r2SCAN run on Ag3AlS3 (P21/c) finished: average volume per atom = 20.4 Å³ per atom
r2SCAN run on RbKNbF6 (P-31c) finished: average volume per atom = 19.5 Å³ per atom
r2SCAN run on Na3VOS3 (Pnma) finished: average volume per atom = 21.0 Å³ per atom [lab value: volume 21.05 Å³/atom (diffraction)]
r²SCAN+U run on MnPtHfO6 (P42nm) finished: average volume per atom = 10.9 Å³ per atom
r2SCAN run on La2Rh3PtSn4 (P-4m2) finished: average volume per atom = 22.1 Å³ per atom
r²SCAN+rVV10 run on Na2ScGaBr6 (R3) finished: average volume per atom = 29.6 Å³ per atom
r²SCAN+rVV10 run on FrYbCuS3 (Cmcm) finished: average volume per atom = 26.0 Å³ per atom
r2SCAN run on Rb2FePu3O12 (C2/m) finished: average volume per atom = 17.0 Å³ per atom
r2SCAN run on VAgAl (P4/nmm) finished: average volume per atom = 15.1 Å³ per atom
r2SCAN run on Hf2NbN3 (C2/m) finished: average volume per atom = 11.3 Å³ per atom
r²SCAN+rVV10 run on Fr2RbGdCl6 (Fm-3m) finished: average volume per atom = 37.0 Å³ per atom
r2SCAN run on Ca3PdPt8 (R3m) finished: average volume per atom = 18.1 Å³ per atom
r2SCAN run on Y5Cu3 (P4/mmm) finished: average volume per atom = 24.2 Å³ per atom
r²SCAN+rVV10 run on Cs2Bi2ZnS5 (Pnma) finished: average volume per atom = 29.4 Å³ per atom
r2SCAN run on CaCu2F6 (C2/m) finished: average volume per atom = 13.5 Å³ per atom
r2SCAN run on CaCu2SnS4 (I-42m) finished: average volume per atom = 22.2 Å³ per atom